When Bi₂RuO₆ (space group C2/m, monoclinic) (biaxial ε∥ = +1.6%, (100) plane) is calculated with DFT-r2SCAN, the lattice constant a is 15.64 Å, the lattice constant b is 3.846 Å, the lattice constant c is 8.185 Å, the density is 8.499 g/cm³, the mean distance to the nearest neighbour is 2.055 Å and the shortest distance from Bi to its first shell of neighbours is 2.314 Å.

Measurements on AgTi (P4/nmm) find a formation enthalpy of -3.199 kJ/mol (powder, direct synthesis calorimetry). When AgTi (space group Pm-3m, cubic) is calculated with rev-vdW-DF2, the formation energy is 0.13 eV/atom.

We ran DFT (LDA) on Al5AsSb4 (space group I-4) (remark: doubtful) and found that its mean electron effective mass is 0.34 m_e.

We ran PET-OMAD-S (machine-learned potential) on ZrTiN₂ (space group C2/m, monoclinic) (uniaxial [010] strain of +0.8%) and found that its volume is 10.6 Å³/atom.

When Ta2CuCo3Ni2 (space group Cmmm) is calculated with HSE12s, the volume is 11.8 Å³/atom.

We ran DFT-r2SCAN on Al₄PdNiMn₂ (space group Pmmm, orthorhombic) and found that its net magnetic moment is 0.65 μB/atom.

When AlCr₂ZrC₂ (space group P6₃/mmc, hexagonal) is calculated with PET-OMat-S (machine-learned potential), the shear modulus (Hill average) is 104.2 GPa, the Young's modulus (Hill average) is 251.9 GPa, the elastic constant C11 is 287.3 GPa, the elastic constant C12 is 94.52 GPa, the elastic constant C13 is 73.53 GPa and the elastic constant C33 is 243.5 GPa.

We ran PET-OMAD-S (machine-learned potential) on Al₂CaTe₄ (space group I422, tetragonal) (biaxial ε∥ = +2%, (110) plane) and found that its energy relative to the unstrained cell is 5.103 meV/atom and its mean in-plane stress, positive in tension is 1.284 GPa.

We ran rVV10 on CClN (space group I4mm, tetragonal) (under an applied pressure of 3 GPa) and found that its hole mass (harmonic mean over directions) is 1.210 m_e.

We ran r2SCAN+SOC on IrSb (space group Fm-3m, cubic) and found that its volume is 19.9 Å³/atom.

When Ru2CoNiAl4 (space group Immm) is calculated with DFT-HSE06, the density of states within about 0.4 eV of the Fermi level is 0.177 states/eV per atom.

We ran rev-vdW-DF2 on VNbHfTe₆ (space group P3m1, trigonal) and found that its formation energy is -0.50 eV/atom.

When W₃V₂Nb₃ (space group Immm, orthorhombic) is calculated with DFT-PBEsol, the elastic Debye temperature is 346.2 K.

We ran DFT-PBEsol on wurtzite GeC (space group P63mc) (-2.25% biaxial strain in the (0001) plane, other dimensions held) and found that its mean distance to the nearest neighbour is 1.939 Å, its shortest distance from C to its first shell of neighbours is 1.939 Å and its longest distance from C to its first shell of neighbours is 1.968 Å.

When InSc₃Se₃S₃ (space group R3, rhombohedral) is calculated with DFT-HSE06, the calculated smallest direct gap is 2.561 eV.

We ran DFT-HSE06 on Cu₆ZrY₂ (space group P6/mmm, hexagonal) and found that its density of states within about 0.2 eV of the Fermi level is 0.585 states/eV per atom.